First-principles data

* SiSn in P3m1: LDA mean atomic volume 26 Å³ per atom
* Pb3Hf2SnO9 in Cm: PBEsol mean atomic volume 14 Å³ per atom
* A15 Mo3Ga in Pm-3n: SevenNet-l3i5 (machine-learned potential) mean atomic volume 15 Å³ per atom [experiment: volume = 15.06 Å³/atom (30 K, diffraction)]
* BaAl2SnO6 in R32, at 7.5 GPa: SevenNet-0 (machine-learned potential) mean atomic volume 11 Å³ per atom
* orthorhombic MgGeN2 in Pna21: LDA mean atomic volume 11 Å³ per atom
* 2H-WSe2, ε_[1-100] = +0.8%, uniaxial: PBE+D3(BJ) mean atomic volume 20 Å³ per atom [experiment: unstrained WSe2 (P63/mmc): volume = 20.15 Å³/atom (diffraction)]
* Mo6PtAl in Pm-3, +0.8% biaxial strain parallel to (110): EAM (force field) mean atomic volume 16 Å³ per atom
* CrZrCN in Cm: MACE-MPA-0 (machine-learned potential) mean atomic volume 10 Å³ per atom
* Ru11Ni in P-6m2: PBE mean atomic volume 14 Å³ per atom
* ZnPtF6 in R-3, ε_[11-20] = +1%, uniaxial: PBEsol mean atomic volume 12 Å³ per atom [experiment: unstrained ZnPtF6 (R-3): volume = 12.37 Å³/atom (diffraction)]
* CsPbSnI5 in Fmmm, ε_[010] = -0.5%, uniaxial: PET-OMAD-S (machine-learned potential) mean atomic volume 39 Å³ per atom
* zinc-blende MgS: MACE-MPA-0+D3(BJ) (machine-learned potential) mean atomic volume 22 Å³ per atom [experiment: MgS (Fm-3m): volume = 17.61 Å³/atom (diffraction)]